Calculated properties

HSE06 predicts that BN3Sr3 (P4/mmm) has a high-frequency dielectric constant ε_∞ of 4.71, a n of 2.17, an optical anisotropy Δn of 0.418, a normal-incidence reflectivity from ε_∞ of 0.136 and a clamped-ion polarisability of 16.2 Å³ per formula unit.

PBEsol+U gives monoclinic wolframite-type CuO4W a high-frequency dielectric constant ε_∞ of 6.14, an ε_ionic of 10.8, a n of 2.48, an optical anisotropy Δn of 0.197, a normal-incidence reflectivity from ε_∞ of 0.181 and a clamped-ion polarisability of 9.85 Å³ per formula unit. Measurements on CuO4W (P-1) find an electronic permittivity of 4.5 (along c, fit to index dispersion from interference fringes).

r2SCAN+U+rVV10 and HSE06 gives Fe(H2PO4)2·2H2O (P21/c) a high-frequency dielectric constant ε_∞ of 2.45, an ε_ionic of 2.86, a n of 1.56, an optical anisotropy Δn of 0.070, a normal-incidence reflectivity from ε_∞ of 0.048 and a clamped-ion polarisability of 14.6 Å³ per formula unit.

r2SCAN+U and HSE06 predicts that IrMnO6Sr (P312) has a high-frequency dielectric constant ε_∞ of 5.89, an ε_ionic of 9.06, a n of 2.43, an optical anisotropy Δn of 0.766, a normal-incidence reflectivity from ε_∞ of 0.173 and a clamped-ion polarisability of 17.7 Å³ per formula unit.

HSE06 predicts that Sr2CdUO6 (P21/c) has a high-frequency dielectric constant ε_∞ of 3.90, a n of 1.98, an optical anisotropy Δn of 0.021, a normal-incidence reflectivity from ε_∞ of 0.108 and a clamped-ion polarisability of 17.6 Å³ per formula unit.

HSE06 predicts that Zr2TiPt4Sb4 (I-42m) has a high-frequency dielectric constant ε_∞ of 15.6, a n of 3.94, an optical anisotropy Δn of 0.088, a normal-incidence reflectivity from ε_∞ of 0.355 and a clamped-ion polarisability of 49.1 Å³ per formula unit.

r2SCAN predicts that BrDyO4W (P-1) has a high-frequency dielectric constant ε_∞ of 3.62, an ε_ionic of 5.86, a n of 1.90, an optical anisotropy Δn of 0.093, a normal-incidence reflectivity from ε_∞ of 0.097 and a clamped-ion polarisability of 13.9 Å³ per formula unit.

HSE06 gives CaCl2-type Br2Ca (Pnnm) a high-frequency dielectric constant ε_∞ of 3.01, a n of 1.74, an optical anisotropy Δn of 0.016, a normal-incidence reflectivity from ε_∞ of 0.072 and a clamped-ion polarisability of 9.23 Å³ per formula unit.

r2SCAN and r2SCAN+rVV10 predicts that LiC3O3N3H3Cl (R3m) has a high-frequency dielectric constant ε_∞ of 2.57, an ε_ionic of 1.69, a n of 1.60, an optical anisotropy Δn of 0.278, a normal-incidence reflectivity from ε_∞ of 0.054 and a clamped-ion polarisability of 12.9 Å³ per formula unit.

HSE06 predicts that orthorhombic CoO3Tb has a high-frequency dielectric constant ε_∞ of 5.68, a n of 2.38, an optical anisotropy Δn of 0.047, a normal-incidence reflectivity from ε_∞ of 0.167 and a clamped-ion polarisability of 7.49 Å³ per formula unit.

r2SCAN+U and HSE06 predicts that F6MoZn (C2/m) (remark: has imaginary modes) has a high-frequency dielectric constant ε_∞ of 2.32, a n of 1.52, an optical anisotropy Δn of 0.022, a normal-incidence reflectivity from ε_∞ of 0.043, a clamped-ion polarisability of 8.29 Å³ per formula unit and an ω_LO,max of 679 1/cm.

r2SCAN gives Al2N3Y (Cmc2_1) a high-frequency dielectric constant ε_∞ of 5.05, an ε_ionic of 7.68, a n of 2.25, an optical anisotropy Δn of 0.028, a normal-incidence reflectivity from ε_∞ of 0.148 and a clamped-ion polarisability of 10.2 Å³ per formula unit.